1. HfZr₂SrBa₂O₉ (No. 164): SCAN direction-averaged hole mass m_h (harmonic mean) 1.263 m_e
2. Sb2Se2Te (R-3m), at 2 GPa: TPSSh calculated minimum vertical band gap 0.637 eV
3. FeCo3Pd (P-1), P-1 order with 62% unlike pairs: MACE-MPA-0 (machine-learned potential) average volume per atom 12.2 Å3/atom
4. ZnPtCoTi (No. 216): LDA (VWN) (remark: not the ground state) average DOS within approximately ±0.2 eV of the Fermi level 0.636 states/eV per atom, mean Fermi velocity ⟨v_F⟩ 2.936 10⁵ m/s, spin polarization near the Fermi level 15.00 %, maximum site-projected spin moment 0.784 μ_B
5. Mo₁₂NbTa (No. 148): PBEsol calculated electronic band gap 0.00 eV
6. V₃C (No. 59): GFN1-xTB (tight binding) average volume per atom 11.7 Å3/atom
7. C9H7N5 (P-1): mTASK calculated electronic band gap 4.70 eV
8. AgPd₂Sb (No. 123): PET-OMat-S (machine-learned potential) (remark: doubtful: it relaxed to a cell whose proportions differ from the given one's by over 8%) shear modulus (VRH average) 23.39 GPa, Hill-averaged Young's modulus 65.78 GPa, elastic stiffness c11 162.9 GPa, elastic stiffness c12 75.36 GPa, elastic stiffness c13 110.2 GPa, elastic stiffness c33 137.8 GPa
9. In₃AsSb₂ (No. 164), P3m1-type order, 33% pairs of dissimilar atoms: MS-PBEl (remark: doubtful: a label or description may not fit the structure that was computed) average DOS within approximately ±0.4 eV of the Fermi level 0.526 states/eV per atom
10. In₂CaSb (No. 123): PET-MAD-S 1.6 (machine-learned potential) average volume per atom 27.1 Å3/atom
11. hcp copper (No. 194): r2SCAN average volume per atom 11.5 Å3/atom [measured: Cu (Fm-3m): volume = 11.49 Å³/atom (180 K, diffraction)]
12. Au₂Ba₄SbP (No. 10): r2SCAN (remark: doubtful) direction-averaged hole mass m_h (harmonic mean) 0.713 m_e
13. Sc2Nb2Fe2SiGe3 (Cm), +1.5% biaxial strain in the (100) plane: r2SCAN average volume per atom 16.1 Å3/atom
14. NbZnLaBaO₆ (No. 1), -2% [001] uniaxial strain: PBEsol average volume per atom 13.0 Å3/atom
15. GeSnSTe (P21/m): WC average volume per atom 25.3 Å3/atom
16. Ag₂AuSb₄ (No. 12): HSE06 calculated electronic band gap 0.00 eV